{"compound": "B20 NiSi", "space_group": "P213", "method": "r2SCAN", "elastic shear modulus [GPa]": 45.8, "E [GPa]": 128, "measured": "NiSi (Pnma): Young's modulus = 132 GPa (average for polycrystalline thin film)"}
{"compound": "Ba2(C2O4)F2", "space_group": "C2/m, monoclinic", "method": "r²SCAN+rVV10", "magnetization M [μ_B/atom]": 0.00}
{"compound": "CsAgAu2S2", "space_group": "Cmcm, orthorhombic", "method": "HSE06", "computed band gap [eV]": 3.10}
{"compound": "TlBiS2", "space_group": "R-3m, rhombohedral", "method": "HSE06+D3", "magnetization M [μ_B/atom]": 0.00}
{"compound": "K2NiO2", "space_group": "I4/mmm, tetragonal", "method": "PBE", "computed band gap [eV]": 1.19}
{"compound": "RbMn2F8", "space_group": "P2/m, monoclinic", "method": "r²SCAN+U", "ΔHf [eV/atom]": -2.77}
{"compound": "NbCo7", "space_group": "Fm-3m, cubic", "method": "r2SCAN", "mean atomic volume [Å³ per atom]": 11.5}
{"compound": "CoFe2V3O8", "space_group": "R-3m, rhombohedral", "method": "r2SCAN", "ρ [g/cm³]": 5.14, "formation energy with respect to competing phases [meV atom⁻¹]": 15, "cohesive energy per atom [eV/atom]": 5.75, "D(EF) [per eV per atom]": 0.33}
{"compound": "Li3VO4", "space_group": "P-43m, cubic", "method": "r²SCAN+U", "computed band gap [eV]": 4.31, "measured": "Li3VO4 (Pmn21): optical gap = 3.87 eV (single crystal, UV-visible transmission edge)"}
{"compound": "PbCl4", "space_group": "Pmmn, orthorhombic", "method": "PBE", "ρ [g/cm³]": 3.67, "formation energy with respect to competing phases [meV atom⁻¹]": 22, "cohesive energy per atom [eV/atom]": 2.44}
{"compound": "ScMnAl", "space_group": "P4_122, tetragonal", "system": "double counting: fixed, kelvin: 600", "method": "PBEsol+DMFT at 600 K with a fixed double counting, paramagnetic", "gap in the paramagnetic DMFT spectral function [eV]": 0.0, "DMFT quasiparticle mass enhancement m*/mb": 2.7, "Sommerfeld coefficient γ per formula unit from DMFT [mJ/(mol K²)]": 17.1, "max. long-lived local moment mz (DMFT, PM phase) [μB]": 1.9, "largest DMFT instantaneous local moment m_inst along the spin quantisation axis [μB]": 2.75}
{"compound": "Ca3Cu", "space_group": "Pnma, orthorhombic", "method": "PBE", "computed band gap [eV]": 0.00}
{"compound": "KHgP", "space_group": "P63/mmc", "method": "PBE", "mean atomic volume [Å³ per atom]": 28.9}
{"compound": "YPt2Al", "space_group": "Fm-3m, cubic", "method": "PBE", "ΔHf [eV/atom]": -0.99}
{"compound": "Ta2SiO7", "space_group": "F222, orthorhombic", "method": "PBE", "mean atomic volume [Å³ per atom]": 14.7}
{"compound": "CaS2O6", "space_group": "P2_1/c, monoclinic", "method": "r2SCAN", "ρ [g/cm³]": 2.27, "formation energy with respect to competing phases [meV atom⁻¹]": 39, "cohesive energy per atom [eV/atom]": 4.70}
{"compound": "Li3Sc2As3", "space_group": "R-3m", "method": "r2SCAN", "ρ [g/cm³]": 4.09, "formation energy with respect to competing phases [meV atom⁻¹]": 34, "cohesive energy per atom [eV/atom]": 3.85, "D(EF) [per eV per atom]": 0.06}
{"compound": "AgNiF3", "space_group": "R-3c, rhombohedral", "method": "r²SCAN linear response, Monte Carlo", "Néel temperature from linear-response theory [K]": 223}
{"compound": "KCu2S2", "space_group": "I4/mmm", "method": "r²SCAN+rVV10", "computed band gap [eV]": 0.00}
{"compound": "Ba4Mn2Nb2O11", "space_group": "I4/mmm, tetragonal", "system": "element: O, temperature: 1200, vacancies: 0", "method": "PET-OMat, by classical dynamics", "remark": "an upper limit", "log10 D*(O) at 1200 K (value or upper limit, perfect crystal, universal-potential MD) [cm²/s]": -6.90, "log10 of the O-ion conductivity (or its upper bound) at 1200 K in the defect-free crystal from MD with a universal machine-learning potential [S/cm]": -1.64}
{"compound": "Sc2PtSi", "space_group": "Amm2, orthorhombic", "method": "r2SCAN", "ΔHf [eV/atom]": -1.09}
{"compound": "Cr4Fe5Ge2", "space_group": "R-3m, rhombohedral", "method": "PBEsol", "ρ [g/cm³]": 8.66, "D(EF) [per eV per atom]": 1.08}
{"compound": "BiSiS3", "space_group": "R-3, rhombohedral", "method": "r²SCAN+rVV10", "mean atomic volume [Å³ per atom]": 24.3}
{"compound": "Cr3O2", "space_group": "C2/m, monoclinic", "method": "r²SCAN+U", "ΔHf [eV/atom]": -1.30}
{"compound": "Mn8Ni6Si3", "space_group": "Pm-3m, cubic", "system": "double counting: fixed, kelvin: 600", "method": "PBEsol+DMFT at 600 K with a fixed double counting, paramagnetic", "gap in the paramagnetic DMFT spectral function [eV]": 0.0, "max. long-lived local moment mz (DMFT, PM phase) [μB]": 3.2, "largest DMFT instantaneous local moment m_inst along the spin quantisation axis [μB]": 3.44}
{"compound": "BiScO3", "space_group": "R3c, rhombohedral", "method": "r2SCAN", "ΔHf [eV/atom]": -2.54}
{"compound": "YbPtIn", "space_group": "Pnma", "method": "PBE", "magnetization M [μ_B/atom]": 0.00}
{"compound": "half-Heusler FeTiTe", "method": "r2SCAN", "ρ [g/cm³]": 7.70, "formation energy with respect to competing phases [meV atom⁻¹]": 150, "cohesive energy per atom [eV/atom]": 4.28}
{"compound": "CrAsO4", "space_group": "Cmmm, orthorhombic", "method": "r²SCAN+U+rVV10", "magnetization M [μ_B/atom]": 0.00}
{"compound": "CsYMgF6", "space_group": "Imma, orthorhombic", "method": "HSE06", "computed smallest direct gap [eV]": 8.29}
{"compound": "C2I5Cl9", "space_group": "P1, triclinic", "method": "r²SCAN+D4", "ΔHf [eV/atom]": -0.15}
{"compound": "Sr2MgMoO6", "space_group": "I4/m", "method": "r2SCAN", "mean atomic volume [Å³ per atom]": 12.3, "measured": "Sr2MgMoO6 (P-1): volume = 12.29 Å³/atom (diffraction)"}